Simulation summary

InAl3P2As2 (P1), Sb substituting for P (next to 3 Al and 1 In), 1 in 12 | BEEF-vdW | calculated widest gap in the density of states around EF 1.279 eV | calculated HOMO-LUMO energy gap ΔEHL 1.279 eV
orthorhombic SnCa2O4 (Imma), vanadium at the Sn position, 1 out of 4 | PBEsol (remark: doubtful) | calculated widest gap in the density of states around EF 1.540 eV [expt.: undoped SnCa2O4 (Pbam): band gap 5.05 eV]
SrZnO2 (P3121) | HSE06 | calculated widest gap in the density of states around EF 3.859 eV | calculated HOMO-LUMO energy gap ΔEHL 3.859 eV [expt.: SrZnO2 (Pnma): band gap 3.95 eV (nanostructure, optical absorption edge)]
tetragonal ZnMgO2 (P-42_1m) | DD-RSH-CAM | calculated widest gap in the density of states around EF 5.508 eV | calculated HOMO-LUMO energy gap ΔEHL 5.508 eV [expt.: ZnMgO2 (alloy, P63mc): band gap 4.5 eV (film)]
orthorhombic ZrCs2O3 (Cmcm), neutral O self-interstitial, 36-site supercell | revPBE0 | calculated widest gap in the density of states around EF 6.214 eV | calculated HOMO-LUMO energy gap ΔEHL 6.214 eV
MoPO5 (P4/n) | HSE06@PBE (remark: doubtful) | calculated widest gap in the density of states around EF 2.377 eV
tetragonal SnGeO2 (P4/nmm), In at the Sn position, 1 out of 8 | HSE06 | calculated widest gap in the density of states around EF 0.373 eV | calculated HOMO-LUMO energy gap ΔEHL 0.238 eV | total spin moment per cell 1 μB | highest spin magnetic moment among all atomic sites 0.133 μB
monoclinic La2SiO5 (P2_1/c), Br at the O position (site 4 of 5), 1 out of 40 | r2SCAN0 | calculated widest gap in the density of states around EF 5.190 eV | calculated HOMO-LUMO energy gap ΔEHL 1.925 eV | total spin moment per cell 1 μB | highest spin magnetic moment among all atomic sites 0.277 μB [expt.: La2SiO5 (P21/c): optical gap 4.94 eV (undoped, indirect Tauc plot, diffuse reflectance)]
cubic PdLuLiGe (F-43m), Ca at the Lu position, 1 out of 8 | HSE06 | calculated widest gap in the density of states around EF 0.461 eV | calculated HOMO-LUMO energy gap ΔEHL 0.000 eV
monoclinic CaP2O4H4 (C2/c), neutral H vacancy (site 1 of 2), 66-site supercell | HSE06+D3(BJ) (remark: doubtful) | calculated widest gap in the density of states around EF 2.963 eV
monoclinic Sn3Pb3SeTe5 (P2/m), neutral Sn vacancy (next to 1 Se and 5 Te), 24-site supercell | HSE06 | calculated widest gap in the density of states around EF 0.336 eV | calculated HOMO-LUMO energy gap ΔEHL 0.000 eV
rhombohedral Zn7S4Te3 (R3m), neutral Zn vacancy (site 3 of 7), 42-site supercell | r2SCANh (remark: doubtful: the moment doesn't fit the electron count, so bands are partly filled on this k-mesh) | calculated widest gap in the density of states around EF 1.690 eV | calculated HOMO-LUMO energy gap ΔEHL 0.000 eV | total spin moment per cell 1 μB | highest spin magnetic moment among all atomic sites 0.177 μB
stannite-type SnCdCu2Se4, Pb at the Cu position, 1 out of 8 | HSE06 | calculated widest gap in the density of states around EF 0.323 eV | calculated HOMO-LUMO energy gap ΔEHL 0.000 eV [expt.: undoped SnCdCu2Se4 (tetragonal, I-42m): band gap 0.96 eV]
tetragonal InCuSiSe4 (I-4), neutral Si vacancy, 35-site supercell | HSE06 | calculated widest gap in the density of states around EF 1.858 eV | calculated HOMO-LUMO energy gap ΔEHL 1.858 eV
tetragonal Al2GeS (I-42d) | r2SCAN | calculated widest gap in the density of states around EF 1.501 eV | calculated HOMO-LUMO energy gap ΔEHL 1.501 eV
monoclinic CdK2N12 (C2/m), neutral O interstitial, 45-site supercell | DD-RSH-CAM (remark: doubtful) | calculated widest gap in the density of states around EF 5.095 eV
cubic InLaF6 (Fm-3m), neutral H interstitial, 32-site supercell | HSE06 | calculated widest gap in the density of states around EF 6.149 eV | calculated HOMO-LUMO energy gap ΔEHL 6.149 eV | total spin moment per cell 1 μB | highest spin magnetic moment among all atomic sites 0.921 μB
4H-SnS2 (P6_3mc) | LDA | calculated widest gap in the density of states around EF 0.881 eV | calculated HOMO-LUMO energy gap ΔEHL 0.881 eV [expt.: band gap 2.22 eV (4-layer polytype, optical absorption)]
rhombohedral BiSrBaSbO6 (R3), Rb at the Ba position, 1 out of 4 | HSE06 (remark: doubtful: the run may have ended in a false, metastable or unconverged electronic or spin state) | calculated widest gap in the density of states around EF 2.688 eV
trigonal Zn2Cu2Ca3P4 (P-3m1), neutral Ca-on-Zn antisite defect, 44-site supercell | HSE06 | calculated widest gap in the density of states around EF 0.721 eV | calculated HOMO-LUMO energy gap ΔEHL 0.721 eV
Mg2Cd2SeTe3 (Pmm2) | TASK | calculated widest gap in the density of states around EF 2.693 eV | calculated HOMO-LUMO energy gap ΔEHL 2.693 eV
monoclinic MoW3S2Se6 (Cm), neutral Se-on-S antisite defect, 24-site supercell | HSE06+D3(BJ) | calculated widest gap in the density of states around EF 1.424 eV | calculated HOMO-LUMO energy gap ΔEHL 1.424 eV
orthorhombic CaGeO3 perovskite | PBEsol0 | calculated widest gap in the density of states around EF 4.923 eV | calculated HOMO-LUMO energy gap ΔEHL 4.923 eV
ZnSnS2, Cu at the Zn position in a sheet, 1 out of 8 | GAM | calculated widest gap in the density of states around EF 1.578 eV | calculated HOMO-LUMO energy gap ΔEHL 0.138 eV